Computed values

We ran DFT-PBE on NaBiS2 in R-3m (-1% biaxial strain in the (0001) plane) and found that its V/N is 24.1 Å^3/atom.
We ran DFT-PBEsol on HfSr$_{2}$GeO$_{6}$ in No. 225 and found that its V/N is 12.2 Å^3/atom.
When SiGe7 in P-43m is calculated with MS2, the V/N is 22.4 Å^3/atom.
We ran DFT-PBEsol on indium nitride in No. 187 and found that its V/N is 13.0 Å^3/atom. As measured, InN (P63mc) has a volume of 15.39 Å³/atom (diffraction).
We ran PET-MAD-S 1.6 (machine-learned potential) on Nb$_{2}$TaC$_{3}$ in No. 164 (+1.2% [0001] uniaxial strain) and found that its V/N is 11.3 Å^3/atom.
When rock salt niobium carbide is calculated with SevenNet-l3i5 (machine-learned potential), the V/N is 11.4 Å^3/atom. In experiments on it, the volume is 11.16 Å³/atom (diffraction).
When Co in Fm-3m is calculated with MACE-MPA-0 (machine-learned potential), the V/N is 10.9 Å^3/atom. As measured, it has a volume of 11.13 Å³/atom (291 K, diffraction).
We ran PET-OMat-S (machine-learned potential) on ordered BaAl$_{2}$As$_{0.5}$P$_{1.5}$ in No. 4 (-1% [100] uniaxial strain) and found that its V/N is 25.1 Å^3/atom.
When Ta$_{3}$HfSi$_{2}$Ge$_{2}$ in No. 6 (at 3 GPa) is calculated with DFT (LDA), the V/N is 15.6 Å^3/atom.
When indium monosulfide in No. 225 is calculated with DFT-r2SCAN, the V/N is 22.4 Å^3/atom. Experiment gives InS (Pnnm) a volume of 23.29 Å³/atom (diffraction).
We ran DFT (LDA) on wurtzite BP in P63mc and found that its V/N is 11.3 Å^3/atom. Experiment gives BP (F-43m) a volume of 11.68 Å³/atom (diffraction).
When Ge$_{8}$SiC in No. 44 is calculated with PET-OMat-S (machine-learned potential), the V/N is 20.8 Å^3/atom.
When Ge$_{2}$Si in No. 12 ((010) in-plane biaxial strain of +0.5%) is calculated with PET-OMAD-S (machine-learned potential), the V/N is 21.9 Å^3/atom.
When GeWO5 in Pmm2 is calculated with CHGNet 0.3.0 (machine-learned potential), the V/N is 13.2 Å^3/atom.
We ran DFT-r2SCAN on fcc copper and found that its V/N is 11.6 Å^3/atom. Measurements on Cu (Fm-3m) find a volume of 11.60 Å³/atom (diffraction).
When ordered AlP$_{0.625}$As$_{0.25}$Sb$_{0.125}$ in No. 160 is calculated with DFT-PBEsol, the V/N is 22.0 Å^3/atom.
We ran DFT-PBEsol on ordered Hf$_{0.5}$Ti$_{0.5}$NbN$_{2}$ in No. 10 and found that its V/N is 10.4 Å^3/atom.
We ran MACE-MPA-0+D3(BJ) (machine-learned potential) on AgBiSbI in R3m and found that its V/N is 31.2 Å^3/atom.
When In3GaTe2Se2 in P3m1 (+1.6% uniaxial strain along [11-20]) is calculated with PBE+D3(BJ), the V/N is 31.3 Å^3/atom.
When Sb$_{2}$SSeI$_{2}$ in No. 11 is calculated with PET-MAD-S 1.6+D3(BJ) (machine-learned potential), the V/N is 31.0 Å^3/atom.
When AlGe$_{2}$TaO$_{6}$ in No. 225 is calculated with DFT-PBEsol, the V/N is 11.2 Å^3/atom.
We ran DFT-PBEsol on Ni$_{12}$CoFeMn$_{2}$ in No. 139 and found that its V/N is 10.7 Å^3/atom.
We ran DFT-PBEsol on ordered Zr$_{0.5}$Ti$_{0.5}$Ge in No. 51 ((001) in-plane biaxial strain of +2%) and found that its V/N is 17.3 Å^3/atom.
We ran DFT-PBEsol on FeMnTe$_{2}$ in No. 164 ((0001) in-plane biaxial strain of -0.5%) and found that its V/N is 18.6 Å^3/atom.